DFT results

r²SCAN+rVV10 gives Lu2CCl2 (P3m1) an average electron effective mass of 0.65 m0. r2SCAN meta-GGA predicts that KBeNbO₄ (#33) has a total magnetic moment per atom of 0.0 Bohr magnetons per atom. r2SCAN meta-GGA gives BaNdInO₄ (#63) a ρ of 6.85 g/cm³. r2SCAN meta-GGA predicts that CsRh₃Bi₅ (#191) has a r.m.s. velocity on the Fermi surface of 2.04 10⁵ m/s and an intermediate-to-minimum plasma frequency ratio of 1.7. DFT (PBEsol) predicts that Li2AgBr3 (P-3m1) has a PBEsol thermal expansion mode cancellation ratio −α_neg/α_pos at room temperature of 1 % and an adiabatic dT/dP at room temperature (DFT-PBEsol) of 19.4 K/GPa. HSE06 hybrid DFT predicts that Ge₂HI (#156) has a calculated minimum vertical gap between the valence and conduction bands of 0.78 eV and a calculated band gap with SOC of 0.51 eV. r²SCAN+D4 gives CH₃O₂N (#2) a ρ of 1.62 g/cm³ and an energy above the convex hull of competing phases of 16 meV/atom. r2SCAN meta-GGA predicts that MoZn₂ (#227) has a ρ of 9.16 g/cm³, an energy above the convex hull of competing phases of 48 meV/atom, a crystal binding energy relative to isolated atoms of 2.87 eV/atom and a Fermi-level density of states of 0.32 per eV per atom. r2SCAN meta-GGA predicts that NaMgSb (#129) has a ρ of 3.41 g/cm³, an energy above the convex hull of competing phases of -118 meV/atom and a crystal binding energy relative to isolated atoms of 2.44 eV/atom. r²SCAN+rVV10 gives Cs₂CrCl₆ (#139) an atomic volume of 28 A^3/atom. DFT (PBEsol) predicts that MoAl₁₂ (#204) has an average linear CTE at room temperature from full quasi-harmonic PBEsol calculations of 13.8 ppm/°C and a PBEsol thermal expansion mode cancellation ratio −α_neg/α_pos at room temperature of 0.0 %. HSE06 hybrid DFT gives CsBrCl4 (C2/m) a calculated electronic band gap of 3.5 eV. r2SCAN meta-GGA predicts that LiAuSn (#194) has a total magnetic moment per atom of 0.0 Bohr magnetons per atom. r2SCAN meta-GGA predicts that CaB3O5F (P21) has an ε(0) of 6. r²SCAN+rVV10 predicts that LiZnGe (#129) has a total magnetic moment per atom of 0.0 Bohr magnetons per atom. HSE06 hybrid DFT gives Ca₃Co₂O₆ (#12) a calculated electronic band gap of 3.8 eV. Measurements on Ca3Co2O6 (R-3c) find a band gap of 1.55 eV (film, 100 nm, optical absorption). r2SCAN meta-GGA gives NaSbTe₂ (#166) (temperature: 300, carriers: holes, doping: 19) a deformation potential E_def of the valence band of 2.2 eV and an ε∞ used in AMSET of 14.1. HSE06 hybrid DFT gives Pb₃InPSe₃ (#160) a calculated minimum vertical gap between the valence and conduction bands of 0.84 eV. DFT (PBEsol) gives KHCO₃ (#1) a ρ of 2.13 g/cm³. r²SCAN+rVV10 gives NbOCl₂ (#5) an atomic volume of 20 A^3/atom. r2SCAN meta-GGA gives Sr₂P (#164) a formation energy from the elements of -1.0 eV/atom. r²SCAN+U predicts that Li₆CuCo₂O₆F₃ (#162) has a ρ of 4.29 g/cm³ and an energy above the convex hull of competing phases of 9 meV/atom. HSE06 hybrid DFT gives Dion–Jacobson layered perovskite RbBiNb₂O₇ an ε∞ of 4.08, a frequency of the softest optical mode at the Brillouin-zone center of 40 cm-1 and a highest Γ-point phonon frequency including LO–TO splitting of 976 cm-1. r2SCAN meta-GGA predicts that Rb₂GaCl₇ (#11) has an atomic volume of 31 A^3/atom.